hybrid DFT (HSE06) predicts that CaAl2Te4 (space group P4/nbm, No. 125) has a theoretical E_gap of 1.99 eV.
r2SCAN+U+rVV10 predicts that CsTi2Cl7 (space group P21/m, No. 11) has a theoretical E_gap of 1.90 eV.
hybrid DFT (HSE06) predicts that ZnNiF5 (space group C2/c) has a theoretical E_gap of 3.11 eV.
hybrid DFT (HSE06) predicts that MgHfWO6 (space group P42nm, No. 102) has a theoretical E_gap of 3.97 eV.
hybrid DFT (HSE06) predicts that Cs2USeBr5 (space group I4mm, No. 107) has a theoretical E_gap of 2.30 eV.
hybrid DFT (HSE06) gives TaCrAl (space group Amm2, No. 38) a theoretical E_gap of 0.00 eV.
hybrid DFT (HSE06) gives Cs2TcI5Cl (space group I4mm) a theoretical E_gap of 1.91 eV.
DFT (r2SCAN) predicts that FeCoRh2 (space group I-4m2, No. 119) has a theoretical E_gap of 0.00 eV.
hybrid DFT (HSE06) gives Cu2PtCl6 (space group R-3, No. 148) a theoretical E_gap of 1.97 eV.
hybrid DFT (HSE06) predicts that KIrAsO6 (space group P312, No. 149) has a theoretical E_gap of 1.58 eV.
hybrid DFT (HSE06) gives PtIn2Bi2Se2 (space group C2/m, No. 12) a theoretical E_gap of 0.00 eV.
hybrid DFT (HSE06) predicts that Na3Cd2OsO6 (space group C2/m, No. 12) has a theoretical E_gap of 2.51 eV.
hybrid DFT (HSE06) gives α-NaVO3 a theoretical E_gap of 4.87 eV. As measured, NaVO3 (C2/c) has a band gap of 3.1 eV (powder, 295 K, diffuse reflectance).
DFT (r2SCAN) gives ScWMo (space group Imma) a theoretical E_gap of 0.00 eV.
hybrid DFT (HSE06) predicts that NaBa4Re3O12 (space group Im-3m, No. 229) has a theoretical E_gap of 1.57 eV.
hybrid DFT (HSE06) gives FrMn(HSO4)(SO4)·2H2O (space group P1, No. 1) a theoretical E_gap of 5.51 eV.